Computed values

defect chalcopyrite CdGa2Se4 (space group I-4), -1% biaxial strain in the (001) plane; PBEsol; atomic volume: 25.0 Å3/atom [experiment: unstrained CdGa2Se4 (I-4): volume 25.28 Å³/atom (diffraction)]
AuAlSe2, sheet, +1.5% biaxial strain in its plane; PBE (remark: without LO-TO splitting); top zone-centre optical mode: 385 cm⁻¹
NaCrSe$_{2}$ (space group R-3m, #166), +1.5% uniaxial strain along [1-100], other dimensions held; LDA; magnetic moment per atom: 0.75 Bohr magnetons per atom [experiment: unstrained NaCrSe2 (R-3m): saturation moment per atom 0.75 μB (single crystal, in a saturating field, 2 K, SQUID magnetometry)]
Sc3In2N5 (space group I4/mmm), +1.5% biaxial strain in the (001) plane, other dimensions held; HSE06 (remark: doubtful: the k-points may have missed a band edge, or a crossing of bands); computed band gap: 1.46 eV
β-Ag2Te (space group P21/c), +4.5% biaxial strain in the (001) plane, other dimensions held; PBE; average nearest-neighbor distance: 2.862 Å; shortest center-to-vertex distance in the Ag coordination polyhedron: 2.852 Å; longest Ag bond length in the first coordination shell: 3.523 Å
AlB$_{7}$N$_{8}$ (space group Cm, #8); LDA (remark: doubtful); hole eff. mass (directional harmonic avg.): 1.063 m_0
rock-salt RbH (space group Fm-3m); PBEsol; density: 2.759 g cm⁻³; average nearest-neighbor distance: 2.963 Å; a-axis lattice constant: 5.927 Å; average nearest-neighbor distance at the 6-coordinate Rb site: 2.963 Å [experiment: density 2.59 g/cm³ (298 K), a = 6.05 Å (powder, 300 K)]
Ga$_{5}$AlN$_{4}$P$_{2}$ (space group Cm, #8), +1% biaxial strain in the (001) plane; PBE; atomic volume: 14.4 Å3/atom
CdBi$_{2}$ (space group I4$_{1}$22, #98); PET-MAD-S 1.6 (machine-learned potential); G$_{H}$: 10.79 GPa; Hill-averaged Young's modulus: 28.51 GPa; elastic modulus C$_{11}$: 30.57 GPa; elastic modulus C$_{12}$: 23.15 GPa; elastic modulus C$_{13}$: 22.56 GPa; elastic modulus C$_{33}$: 45.91 GPa
BaCaTi$_{2}$O$_{6}$ (space group Imm2, #44); rigid-ion Morse (force field) (remark: doubtful); atomic volume: 12.2 Å3/atom
ordered VSe$_{0.5}$S$_{0.5}$ (space group Imm2, #44); r2SCAN; E$_{form}$: -0.74 eV per atom
NaCuS (space group P4/nmm); PBEsol; elastic modulus C$_{13}$: 36.23 GPa; elastic modulus C$_{33}$: 84.11 GPa; elastic modulus C$_{44}$: 28.67 GPa; Voigt-Reuss-Hill Poisson ratio ν$_{VRH}$: 0.276; polycrystalline longitudinal elastic wave velocity v$_{l}$: 4.818 km s⁻¹; speed of sound (shear waves, polycrystal): 2.680 km s⁻¹
silicon carbide (space group P6$_{3}$mc, #186); GFN1-xTB (tight binding); atomic volume: 11.3 Å3/atom [experiment: SiC (51-layer polytype, R3m): volume 10.34 Å³/atom (diffraction)]
sarcopside-type Fe$_{3}$P$_{2}$O$_{8}$; PBE+U; largest on-site spin moment: 3.760 μ_B
Co$_{3}$Fe (space group C2/m, #12), -1.2% biaxial strain in the (001) plane; PBEsol; magnetic moment per atom: 1.79 Bohr magnetons per atom
C40 niobium disilicide; PET-OMat-S (machine-learned potential); atomic volume: 14.8 Å3/atom [experiment: volume 14.60 Å³/atom (diffraction)]
GaAl$_{3}$As$_{3}$Sb (space group Imm2, #44); GFN1-xTB (tight binding); atomic volume: 22.9 Å3/atom
CdZnSn$_{2}$O$_{6}$ (space group R3, #146), on the lattice of CdZnGe2O6; PBE; CBM effective mass: 0.20 m_0
magnesium oxide (space group Fm-3m, #225), at 1.5 GPa; GW (G₀W₀@PBE); computed lowest direct bandgap: 7.447 eV [experiment: MgO (magnesia, Fm-3m) at ambient pressure: band gap 7.8 eV]
Pb$_{2}$TiVS$_{6}$ (space group Pmm2, #25), +1.6% biaxial strain in the (001) plane; r2SCAN (remark: doubtful: it includes the strain energy of another functional's geometry); strain energy: 4.581 meV atom⁻¹
Cs4CdPb3Br12 (space group Im-3m); PBEsol; CBM effective mass: 0.28 m_0
AuAg$_{2}$Sb (space group P3m1, #156); PET-OMat-S (machine-learned potential); E$_{form}$: 0.11 eV per atom
HfWO5 (space group Pmc21); r2SCAN+rVV10 (remark: doubtful: it includes the strain energy of another functional's geometry); E$_{form}$: -2.69 eV per atom
Fe$_{3}$Co$_{3}$Ni$_{2}$ (space group Pmmm, #47); PBEsol; a-axis lattice constant: 3.441 Å; b: 3.497 Å; c lattice constant: 7.090 Å; density: 8.987 g cm⁻³; average nearest-neighbor distance: 2.450 Å; shortest center-to-vertex distance in the Fe coordination polyhedron: 2.444 Å
WMoSe$_{2}$Te$_{2}$ (space group P-6m2, #187), +1% biaxial strain in the (0001) plane; PBE+D3(BJ); atomic volume: 22.2 Å3/atom
Mo$_{2}$SSe$_{2}$Te (space group P3m1, #156), +1.5% biaxial strain in the (0001) plane; LDA; CBM effective mass: 0.65 m_0
YAlGa (space group Cmcm, #63); vdW-DF-C09; N(E) within ~0.2 eV of E$_{F}$: 0.472 states/eV per atom
ordered Sc$_{0.5}$Al$_{0.5}$N (space group P3m1, #156); PBE (remark: doubtful); hole eff. mass (directional harmonic avg.): 4.707 m_0
CdGe$_{2}$HfO$_{5}$ (space group P3m1, #156); LDA (remark: doubtful: it includes the strain energy of another functional's geometry); E$_{form}$: -1.73 eV per atom
KPb2PCl2 (space group P-6m2), at 2 GPa; r2SCAN0; computed band gap: 1.21 eV
ZrSe (space group P63/mmc); PBE (remark: without LO-TO splitting); top zone-centre optical mode: 213 cm⁻¹
TiNb3CN3 (space group P4/mmm), +2% biaxial strain in the (001) plane, other dimensions held; r2SCAN (remark: doubtful); strain energy: 17.91 meV atom⁻¹